Computed values

hexagonal Ba3Fe2IrO9 [P63mc] / HSE06 / calculated minimum direct band gap: 1.81 eV
orthorhombic MoO3 [Cmcm] / HSE06 / calculated minimum direct band gap: 2.83 eV / calculated electronic band gap E_g with SOC included: 2.74 eV; vs measured: MoO3 (orthorhombic alpha-MoO3, Pnma): smallest direct gap 3.2 eV (nanostructure, diffuse reflectance spectroscopy); MoO3 (orthorhombic layered, Pnma): band gap 3.0 eV
rhombohedral TlLaI [R-3m] / HSE06 / calculated minimum direct band gap: 1.27 eV / calculated electronic band gap E_g with SOC included: 0.40 eV / calculated lowest direct energy gap with spin–orbit effects: 0.85 eV
triclinic C15H11BrN2O [P-1] / HSE06 / calculated minimum direct band gap: 3.79 eV / calculated electronic band gap E_g with SOC included: 3.73 eV
orthorhombic BiAlO3 [Pcca] / HSE06 / calculated minimum direct band gap: 3.54 eV / calculated electronic band gap E_g with SOC included: 3.26 eV / calculated lowest direct energy gap with spin–orbit effects: 3.30 eV
LTO La2NiO4 / HSE06 / calculated minimum direct band gap: 3.97 eV
LiSrAgGeS4 [I-4] / HSE06 / calculated minimum direct band gap: 2.44 eV / calculated electronic band gap E_g with SOC included: 2.43 eV
monoclinic K3Pr2HoO6 [C2/m] / HSE06 (remark: 4f levels left out) / calculated minimum direct band gap: 5.25 eV